crystal & space group & system & method & remark & result & experiment \\
\hline
tetragonal Zr$_{3}$Ti$_{2}$Ag & P4/mmm & - & DFT-HSE06 & - & volume 20.3 Å^3/atom & - \\
tetragonal HfFeGa$_{5}$ & P4/mmm & - & r2SCAN+rVV10 & - & electronic DOS in a window of about ±0.2 eV centered on the Fermi energy 0.340 states/eV per atom & - \\
trigonal Pt$_{4}$S$_{2}$Se$_{5}$Te & P3m1 & (0001)-plane biaxial strain: +1% & rVV10 & - & volume 21.7 Å^3/atom & - \\
triclinic CaGe$_{2}$O$_{5}$ & - & (100)-plane biaxial strain: -1% & DFT-HSE06 & - & volume 11.3 Å^3/atom & unstrained CaGe2O5 (P-1): volume 11.35 Å³/atom (diffraction) \\
HfPdZnSi2 & I-4m2 & - & DFT-PBEsol & - & second-order elastic constant C$_{33}$ 237.0 GPa; second-order elastic constant C$_{44}$ 50.84 GPa; ħω_p (directional average) 3.221 eV; in-plane Drude plasma frequency 3.393 eV; c-axis Drude plasma frequency 2.845 eV; direction-averaged ρλ 24.57 10⁻¹⁶ Ω m² & - \\
monoclinic SrCaMg$_{2}$ & C2/m & - & optB88-vdW & - & electronic DOS in a window of about ±0.4 eV centered on the Fermi energy 0.855 states/eV per atom & - \\
PbTi2O5 & Pmmn & on the lattice of CaTi2O5 & evGW@r2SCAN & - & calculated direct gap E$_{g}$,dir 5.019 eV & - \\
tetragonal Ba$_{3}$PdO$_{4}$ & I4/mmm & - & GAM & doubtful & m$_{e}$* 0.61 m_0 & - \\
trigonal HgSbAs & P3m1 & - & DFT-HSE06 & - & lowest zone-centre optic mode frequency (negative when imaginary) 41.54 cm-1 & - \\
Mg2CdZnSe4 & Pmm2 & - & DFT-HSE06 & doubtful & orientationally averaged effective hole mass (harmonic average) 0.409 m_0 & - \\
zinc-blende BP & - & - & r2SCAN+D4 & - & volume 11.5 Å^3/atom & volume 11.68 Å³/atom (diffraction) \\
trigonal Sr$_{2}$TeBr$_{2}$ & P-3m1 & - & HSE06+D3(BJ) & - & calculated E$_{g}$ 3.72 eV & - \\
monoclinic RuAsSe & P2$_{1}$/c & - & PET-OMAD-S (machine-learned potential) & without LO-TO splitting & ω$_{max}$(Γ) 305 cm-1 & - \\
tetragonal Rh$_{2}$FeAl & P4/mmm & - & DFT-HSE06 & - & calculated E$_{g}$ 0.00 eV & - \\
monoclinic Ga$_{2}$AlP$_{2}$As & Cm & +0.8% uniaxial strain parallel to [100] & optB88-vdW & - & calculated E$_{g}$ 1.25 eV & - \\
trigonal In$_{5}$AlP$_{5}$As & P3m1 & - & DFT-PBEsol & without LO-TO splitting & ω$_{max}$(Γ) 430 cm-1 & - \\